Crystal, Symmetry, Case, Theory, Remark, Result, experimental value
VZrPtS6, P3m1, -, DFT (LDA), doubtful: it includes the strain energy of another functional's geometry, formation energy per atom -0.98 eV/atom, -
In₂Al₂N₃P, P3m1, -, rMS-RPBEl, -, atomic volume 15.1 Å3/atom, -
Cu2CdIn2Se3S2, Cm, -, BLYP, doubtful: it includes the strain energy of another functional's geometry, formation energy per atom -0.49 eV/atom, -
Sn₂Si₇C, R3m, +0.75% biaxial strain in the (0001) plane, MACE-MPA-0 (machine-learned potential), -, lowest Γ-point phonon frequency excluding acoustic modes (imaginary reported as negative) 46.61 cm-1, -
Ag2CdSiSeTe3, Cm, -3.6% biaxial strain in the (100) plane, TASK, -, calculated minimum vertical band gap 1.330 eV, -
L10 AuCu, -, +2% uniaxial strain along [110], rVV10+SOC, -, lowest Γ-point phonon frequency excluding acoustic modes (imaginary reported as negative) 147.5 cm-1, -
CoPSe, Pmn21, -, DFT-PBEsol, -, "average DOS within approximately ±0.2 eV of the Fermi level 0.091 states/eV per atom; VRH shear modulus G 106.6 GPa; modulus of elasticity (Hill average) 260.8 GPa; νH 0.223; longitudinal sound velocity vl (polycrystalline) 6.798 km s⁻¹; speed of sound (shear waves, polycrystal) 4.057 km s⁻¹", -
TiIrPtFe, Pmmm, -, PBEsol+DMFT, -, calculated Eg 0.00 eV, -
MgRuGa, Pmmm, -, MACE-MPA-0 (machine-learned potential), -, lowest Γ-point phonon frequency excluding acoustic modes (imaginary reported as negative) 139.9 cm-1, -
AuInSn, R3̄m, -, v2-sregTM, -, calculated Eg 0.00 eV, -
Tl₄AgBr₃I₂, C2/m, -, DD-RSH-CAM+SOC, -, calculated Eg 3.17 eV, -
Hf₂ZrTi₃Al₆, C2/m, -, DFT-PBEsol, -, formation energy per atom -0.40 eV/atom, -
ZnCo2In, P4/mmm, -, HSEsol, -, calculated Eg 0.00 eV, -
rock-salt ZrN, Fm-3m, -, DFT (r2SCAN), -, ρ(300 K) 14.4 micro-ohm cm, "resistivity 13.6 μΩ cm (rock-salt, bulk, approximate)"
CaSn₂O₅, C2/c, -, rigid-ion Morse (force field), -, lowest Γ-point phonon frequency excluding acoustic modes (imaginary reported as negative) -123.4 cm-1, -
HfTe₂, R3̄m, -, HSE06+D3(BJ), -, atomic volume 28.6 Å3/atom, -
SrCo2In2, I4/mmm, -, DFT (LDA), -, lowest Γ-point phonon frequency excluding acoustic modes (imaginary reported as negative) 107.1 cm-1, -
NiAg₅, Cmmm, +1.5% biaxial strain in the (001) plane, DFT (r2SCAN), -, largest Ag–ligand distance in the first coordination shell 3.004 angstrom; strain perpendicular to the (001) plane -2.316 %, -
Ga₃AlP₂As₂, R3m, -, PET-MAD-S 1.6 (machine-learned potential), -, atomic volume 21.5 Å3/atom, -
zinc-blende GaN, F-43m, +0.75% uniaxial strain along [111], TM, -, atomic volume 11.5 Å3/atom, unstrained GaN (P63mc): volume 11.52 Å³/atom (diffraction)
Sn₃Ge₂SiN₈, R3m, -, hybrid DFT (HSE06), -, "speed of sound (shear waves, polycrystal) 4.746 km s⁻¹; Debye temperature from elastic wave velocities 701.8 K", -
Cu₂SnSSe₂, Cmc2₁, -, hybrid DFT (HSE06), -, atomic volume 22.5 Å3/atom, -
Cu8Al, I4/mmm, -, PET-OMat-S (machine-learned potential), without LO-TO splitting, highest optical phonon frequency at Γ 284 cm-1, -
Ta₂CrRu, Fm3̄m, -, RPA@PBEsol, doubtful: it includes the strain energy of another functional's geometry, formation energy per atom -0.31 eV/atom, -